{"compound": "ZrO2", "space_group": "P42/nmc", "system": "P substituting for O, 1 in 16", "method": "r2SCAN meta-GGA", "calculated largest Eg near the Fermi energy [eV]": 1.442, "calculated HOMO-LUMO gap [eV]": 0.696, "experiment": "undoped ZrO2 (tetragonal, P42/nmc): band gap = 5.8 eV"}
{"compound": "La-In compound LaIn₃", "space_group": "Pm-3m", "method": "DFT-LDA", "DOS near EF (about ±0.2 eV) [states/eV per atom]": 0.557}
{"compound": "Eu-Ga compound EuGa₄", "space_group": "I4/mmm", "method": "r2SCAN meta-GGA", "remark": "doubtful: it includes the strain energy of another functional's geometry", "ΔEf [eV per atom]": -0.51}
{"compound": "lithium indium diselenide", "space_group": "Pna2₁", "system": "neutral In vacancy (V_In), relative to the pure elements, supercell of 32 atoms", "method": "r2SCAN meta-GGA", "remark": "doubtful: it includes the strain energy of another functional's geometry", "defect formation enthalpy ΔHf [eV]": 4.67}
{"compound": "ordered Mo₀.₅W₀.₅S₂", "space_group": "P-6m2", "system": "Mo-site Sb (Sb_Mo), -1% (0001) epitaxial strain, dopant fraction 1/4", "method": "HSE06 hybrid DFT", "remark": "doubtful: the step to a band edge, which was taken from another method's bands, may not hold here", "calculated HOMO-LUMO gap [eV]": 0.000}
{"compound": "Ge2Si3", "space_group": "R3m", "system": "Al substituting for Si (site 5 of 6), 1 in 24", "method": "DFT (PBE)", "remark": "doubtful", "total spin moment ms of the cell [μB]": 0.323, "largest on-site spin moment [μB]": 0.012}
{"compound": "TaWS2Se2", "space_group": "P3m1", "system": "neutral Ta vacancy, 24-atom cell, from the pure elements", "method": "PET-MAD-S 1.6 (machine-learned potential)", "remark": "doubtful: it includes the strain energy of another functional's geometry", "defect formation enthalpy ΔHf [eV]": 4.30}
{"compound": "(1 0 0) rutile germanium dioxide surface", "system": "11.2-Å-thick slab", "method": "DFT (PBE)", "surface energy γ [J/m2]": 0.79}
{"compound": "indium aluminum arsenide (InAl₂As₃)", "space_group": "P3m1", "system": "(11-20) face, 4.1-Å-thick slab", "method": "r2SCAN meta-GGA", "surface energy γ [J/m2]": 0.58}
{"compound": "MgZnO2", "space_group": "P3m1", "system": "(11-20) surface, 9.8 Å film", "method": "r2SCAN+rVV10", "remark": "doubtful: it includes the strain energy of another functional's geometry", "surface energy γ [J/m2]": 1.51}
{"compound": "Na4HgP2", "space_group": "R-3m", "system": "Se substituting for P, 1 in 8", "method": "r2SCAN meta-GGA", "substitution energy [eV]": -0.62}
{"compound": "Ga₄In₂Se₃S₃", "space_group": "Cm", "method": "r2SCAN+rVV10", "remark": "doubtful: it includes the strain energy of another functional's geometry", "ΔEf [eV per atom]": -0.71}
{"compound": "PdNiGeSi", "space_group": "Pmn21", "system": "(100) surface, 8.4 Å film", "method": "r2SCAN meta-GGA", "vacuum work function [eV]": 4.68}
{"compound": "ordered HfS₀.₅SeTe₀.₅", "space_group": "Pm", "system": "neutral Se antisite on the S site (Se_S), relative to the pure elements, supercell of 24 atoms", "method": "PBE+D3(BJ)", "defect formation enthalpy ΔHf [eV]": 0.52}
{"compound": "(1 1 0) zinc-blende indium nitride surface", "system": "16.1-Å-thick slab", "method": "PBE+rVV10L", "ionization energy [eV]": 5.16}
{"compound": "(0 0 1) trirutile-type magnesium tantalate surface", "system": "13.8-Å-thick slab", "method": "DFT (PBEsol)", "calculated minimum direct band gap [eV]": 2.659, "experiment": "bulk MgTa2O6 (P42/mnm): band gap = 4.28 eV (absorption edge in optical transmission)"}
{"compound": "Cd2PI", "space_group": "P3m1", "method": "DFT (PBEsol)", "bulk modulus B [GPa]": 28}
{"compound": "(0 1 0) AlIn₂P₂As surface", "space_group": "Cm", "system": "10.3-Å-thick slab", "method": "r2SCAN meta-GGA", "calculated minimum direct band gap [eV]": 1.708}
{"compound": "(11-20) titanium nitride surface", "space_group": "P-6m2", "system": "8.6-Å-thick slab", "method": "DFT (PBEsol)", "vacuum work function [eV]": 3.57, "experiment": "TiN (Fm-3m): work function = 3.74 eV (approximate value)"}
{"compound": "Ga3As2Sb", "space_group": "I-4m2", "system": "(100) surface, 6.2 Å film", "method": "HSE06 hybrid DFT", "electron affinity (EA) [eV]": 4.63}
{"compound": "ordered Sc₀.₂₅Ga₀.₂₅Al₀.₅N", "space_group": "P3m1", "system": "neutral Al antisite on the Ga site (Al_Ga), relative to the pure elements, supercell of 32 atoms", "method": "DFT-LDA", "remark": "doubtful: it includes the strain energy of another functional's geometry", "defect formation enthalpy ΔHf [eV]": -1.87}
{"compound": "BaLa2HfO6", "system": "(001) film, about 9 Å thick (on the ordered crystal's own axes), with Sc for the outermost La", "method": "r2SCAN+rVV10", "electron affinity (EA) [eV]": 2.00}
{"compound": "silver", "system": "film with its surfaces parallel to the (001) planes, ≈8 Å thick, Ag → Co substitution at the outermost Ag sites", "method": "WC", "total magnetic moment per atom [μ_B/atom]": 0.95}
{"compound": "ordered In₁.₅Al₀.₅O₃", "space_group": "R3", "method": "r2SCAN meta-GGA", "calculated largest Eg near the Fermi energy [eV]": 2.164, "calculated HOMO-LUMO gap [eV]": 2.164}